DFT results

- IrNiSi in Amm2, no. 38: DFT (PBEsol) cell volume per atom 12.6 Å³ per atom
- hexagonal-diamond Ge, (0001) biaxial strain, ε = +0.75%: SevenNet-l3i5 (machine-learned potential) cell volume per atom 24.1 Å³ per atom [experimental value: unstrained Ge (Fd-3m): volume 22.63 Å³/atom (diffraction)]
- AlYO3 in P3m1, no. 156, (0001) biaxial strain, ε = +2%: DFT (PBE) cell volume per atom 12.7 Å³ per atom [experimental value: unstrained AlYO3 (P63/mmc): volume 12.34 Å³/atom (diffraction)]
- TaMo3S8 in P-6m2, +4.5% biaxial strain in the (0001) plane: PBE+D3(BJ) cell volume per atom 19.0 Å³ per atom
- Ti3CN2 in Immm, -0.8% biaxial strain in the (001) plane: DFT (PBE) cell volume per atom 9.7 Å³ per atom
- WMoS2Se2 in P-6m2, no. 187: PBEsol+D3(BJ)-ATM cell volume per atom 17.7 Å³ per atom
- NaPdGa6 in P4/mmm, no. 123: MS2 cell volume per atom 18.8 Å³ per atom
- Nb2O5 in Pmmn, no. 59: r2SCAN+rVV10 cell volume per atom 13.9 Å³ per atom [experimental value: Nb2O5 (C2/c): volume 11.91 Å³/atom (diffraction)]
- rock-salt LaTe: PET-MAD-S 1.6 (machine-learned potential) cell volume per atom 33.5 Å³ per atom [experimental value: volume 32.91 Å³/atom (diffraction)]
- MoRuN2 in P3m1, at 15 GPa: DFT (r2SCAN) cell volume per atom 9.7 Å³ per atom
- Bi3SbSe3Te3 in Cm, no. 8, (001) biaxial strain, ε = +1%: GFN1-xTB (tight binding) cell volume per atom 28.1 Å³ per atom
- MnAl in Pm-3m, no. 221: DFT (LDA) cell volume per atom 12.0 Å³ per atom
- Sr2SnTiO6 in Pmm2: DFT (r2SCAN) cell volume per atom 12.8 Å³ per atom
- KMgScN2 in P-4m2, +0.8% uniaxial strain along [001]: PET-OMAD-S+D3(BJ) (machine-learned potential) cell volume per atom 18.2 Å³ per atom
- SnBi2P2I2 in R3m, no. 160, at a pressure of 6 GPa: DFT (LDA) cell volume per atom 25.4 Å³ per atom
- Au2AgGe in P-6m2, no. 187: PET-OMat-S (machine-learned potential) cell volume per atom 20.6 Å³ per atom
- GePb2O6 in C222: MACE-MPA-0 (machine-learned potential) cell volume per atom 23.6 Å³ per atom
- InN, (0001) biaxial strain, ε = +0.5%: GFN1-xTB (tight binding) cell volume per atom 17.5 Å³ per atom [experimental value: unstrained InN (P63mc): volume 15.39 Å³/atom (diffraction)]
- 1T-HfS2 in P-3m1, no. 164, (0001) biaxial strain, ε = -0.8%: PBE+D3(BJ) cell volume per atom 21.2 Å³ per atom
- WS2 in P6_3/mmc, no. 194, (0001) biaxial strain, ε = +1%: vdW-DF-cx cell volume per atom 18.0 Å³ per atom [experimental value: unstrained WS2 (P63/mmc): volume 17.68 Å³/atom (diffraction)]
- Ag3SBr in R32, no. 155: DFT (LDA) cell volume per atom 21.4 Å³ per atom
- MgCdSn8Se10 in P3m1, no. 156: MACE-MPA-0 (machine-learned potential) cell volume per atom 32.8 Å³ per atom
- Ga2SeS in P-6m2: DFT (LDA) cell volume per atom 22.3 Å³ per atom
- HfSn3O8 in Fmm2, no. 42, at a pressure of 3 GPa: SevenNet-0+D3(BJ) (machine-learned potential) cell volume per atom 28.6 Å³ per atom